DFT results

| formula | space group | system | method | remark | result | experimental value |
|---|---|---|---|---|---|---|
| CrRu2Pb | R-3m | - | SevenNet-l3i5 (machine-learned potential) | - | incompressibility 178 GPa | - |
| Al4AsSb3 | P3m1 | - | LMBJ | - | m_h* (harmonic average over directions) 0.276 m_0 | - |
| Ba5CaGa2O2 | I4/mmm | - | DFT-HSE06 | - | incompressibility 35 GPa | - |
| magnesium indium sulfide | P-42m | - | DFT-PBEsol | - | CBM effective mass 0.20 m_0 | - |
| LiHf2Ti | P4/mmm | - | DFT-PBEsol | without LO-TO splitting | ω_max(Γ) 365 1/cm | - |
| In4S4TeSe | C2/m | - | PET-MAD-S 1.6 (machine-learned potential) | - | formation energy from the elements -0.6 eV atom⁻¹ | - |
| La2RuPd | Amm2 | - | OFR2 | doubtful: it includes the strain energy of another functional's geometry | formation energy from the elements -0.5 eV atom⁻¹ | - |
| indium sesquioxide | P63/mmc | - | BLYP | without LO-TO splitting | ω_max(Γ) 558 1/cm | In2O3 (Ia-3): highest zone-centre phonon 636 cm⁻¹ (at 10 K, by Raman spectroscopy, on a single crystal) |
| PtIr | Pmmn | - | DFT-r2SCAN | - | room-temperature resistivity 10 uOhm cm | - |
| In3BPSb3 | R3m | lattice parameters set to In3BAsSb3 values | DFT-r2SCAN | - | lowest ω_opt(Γ) (< 0 if imaginary) 32.23 1/cm | - |
| MoCu2Al | P4/mmm | - | LAK | - | volume per atom 14 Å3/atom | - |
| ZnCd3SeTe3 | Pmm2 | - | MS-PBEl | - | volume per atom 32 Å3/atom | - |
| ScZr3 | P-6m2 | lattice parameters set to YZr3 values | HISS+SOC | - | calculated band gap 0.0 eV | - |
| In2B2PSbAs2 | Pm | - | mBEEF | - | volume per atom 21 Å3/atom | - |
| MgCu2Ga | P4/mmm | +2.4% shear strain between [100] and [001] | SevenNet-l3i5 (machine-learned potential) | doubtful: it relaxed to a cell whose proportions differ from the given one's by over 8% | lowest ω_opt(Γ) (< 0 if imaginary) 107.3 1/cm | - |
| CaPbSeO6 | P312 | - | r²SCAN+rVV10 | - | volume per atom 13 Å3/atom | - |